Calculated properties

C6H4F8N2O6 [P-1], at 2 GPa by HSE06+D3 → computed smallest valence-to-conduction band gap at the same k-point 6.307 eV
C6H12N2O4 [P-1], at 1 GPa by HSE06+D3 → computed smallest valence-to-conduction band gap at the same k-point 4.909 eV
Cl [Fmmm] by r2SCAN+D3(BJ) → computed smallest valence-to-conduction band gap at the same k-point 1.623 eV
Cs3AsF6 [Fm-3m] by WC → computed smallest valence-to-conduction band gap at the same k-point 4.425 eV
Na4AgI5 (sodium silver iodide) [R-3m] by HSE → computed smallest valence-to-conduction band gap at the same k-point 3.709 eV
KLiCd3O4 [Cm], on the lattice of KLiZn3O4 by HSE → computed smallest valence-to-conduction band gap at the same k-point 2.180 eV
beta-InSe, +2% strain along [0001], no Poisson relaxation by DD-r2SCANH → computed smallest valence-to-conduction band gap at the same k-point 1.700 eV; vs measured: unstrained InSe (P63/mmc): band gap = 1.34 eV (12 K, photoluminescence)
AgAlS2 (silver aluminum sulfide) [P3m1], +0.5% uniaxial strain parallel to [11-20] by TASK → computed smallest valence-to-conduction band gap at the same k-point 3.204 eV; vs measured: unstrained AgAlS2 (chalcopyrite, I-42d): band gap = 3.13 eV